Simulation summary

Crystal	Space group	Method	Static ε<sub>r</sub>	observed
BN	No. 42	r²SCAN and r²SCAN+rVV10	5.2	BN (phase not stated): static permittivity = 7.1 (298 K, from infrared measurement)
ν-SmBO<sub>3</sub>	-	r2SCAN	11.7	SmBO3 (phase not stated): static permittivity = 9.3 (ceramic, microwave frequency)
ramsdellite TiO<sub>2</sub>	No. 62	r2SCAN	54.0	TiO2 (phase not stated): static permittivity = 100 (typical value)
Na<sub>2</sub>AuBi	No. 63	r²SCAN and r²SCAN+rVV10	26.1	-
In<sub>3</sub>PO<sub>4</sub>	No. 173	r2SCAN	19.6	-
sulvanite Cu<sub>3</sub>VS<sub>4</sub>	No. 215	r2SCAN	7.2	-
CuAl<sub>2</sub>Cr<sub>3</sub>Se<sub>8</sub>	No. 160	r²SCAN and PBEsol+U	14.8	-
Sr<sub>2</sub>P<sub>2</sub>O<sub>7</sub>	No. 62	r2SCAN	8.9	static permittivity = 7.1 (α, ceramic, microwave frequency)
AgZn<sub>3</sub>(CO<sub>3</sub>)<sub>4</sub>	No. 5	r²SCAN and HSE06	11.2	-
WTe<sub>3</sub>O<sub>12</sub>	No. 3	r2SCAN	10.4	-
FeRuTe4	P2/m	r2SCAN	25.9	-
LiCuVO<sub>4</sub>	No. 74	r²SCAN and HSE06	11.8	static permittivity = 7.4 (single crystal, along a, 2 K, linear background of quasi-static polarisation loops)
Sc(NH<sub>3</sub>)Br<sub>3</sub>	No. 2	r²SCAN and r²SCAN+rVV10	6.1	-
W<sub>2</sub>MoS<sub>6</sub>	No. 156	r²SCAN and r²SCAN+rVV10	10.5	-
Sn<sub>2</sub>OF<sub>5</sub>	No. 12	r2SCAN	13.5	-
AgIn2PSe2	I-4m2	r²SCAN and r²SCAN+rVV10	12.0	-